1. SrCo2Zn3 (P6/mmm), neutral Sr vacancy, 36-atom cell: DFT-PBEsol (remark: doubtful: the moment doesn't fit the electron count, so bands are partly filled on this k-mesh) net spin moment of the cell 0.678 μB, largest spin moment on one atom 1.057 μB
2. CCoRh2Sc (P4/mmm), Fe on the Co site (FeCo), substitution level 1/6: mTASK density of states within about 0.4 eV of the Fermi level 0.309 states/eV per atom, spin polarisation near the Fermi level -8.78 %, net spin moment of the cell 1.595 μB, largest spin moment on one atom 2.437 μB
3. BaBiLi (P63/mmc): hybrid DFT (HSE06) lattice constant a 4.997 Å, lattice constant c 9.245 Å, density 5.869 g/cm³, mean distance to the nearest neighbour 3.155 Å, shortest distance between two atoms 2.885 Å; vs expt.: a = 4.992 Å (single crystal, 200 K, single-crystal X-ray diffraction)
4. In5AlN4As2 (P3m1): DFT (r2SCAN) lattice constant a 3.667 Å, lattice constant c 18.87 Å